Simulation summary

Formula, Space group, Case, Method, Remark, Work function [eV], experiment
PbSe2SnTe, No. 160, "freestanding sheet, 1L nanosheet", r2SCAN+rVV10+SOC, doubtful, 6.0, -
HfO8TiZr2(010) surface, No. 65, t_film = 3.4 Å, PBE, -, 5.6, -
Si4TiV(010) surface, No. 38, t_film = 3.5 Å, rVV10, -, 4.7, -
Fe3NiI4Br4, -, sheet, PBEsol, doubtful, 4.9, -
titanium(IV) telluride, No. 160, "freestanding sheet, 4 layers thick", PBE+SOC, doubtful, 5.1, "TiTe2 (1T-CdI2 type, P-3m1): work function 5.5 eV ((001) face, very-low-energy electron diffraction)"
L12 AuCu3(111) surface, No. 221, t_film = 8.7 Å, PBE+D3(BJ), -, 4.8, -
NiFe, P-6m2, "(11-20) surface, 7.4 Å film", RPBE, -, 3.7, -
Ag3Zn(0001) surface, No. 194, t_film = 9.3 Å, PBEsol, -, 4.7, -
CoNiB2, Amm2, "(010) surface, 5.8 Å film", PBE, -, 4.9, -
manganese monoselenide(10-10) surface, No. 194, t_film = 9.8 Å, PBE, not the ground state, 4.8, -
LaRu3SbSi(11-20) surface, No. 187, t_film = 8.6 Å, PBEsol, -, 4.0, -
AlAu(100) surface, No. 11, t_film = 12.8 Å, PBE+D3(BJ), -, 4.4, -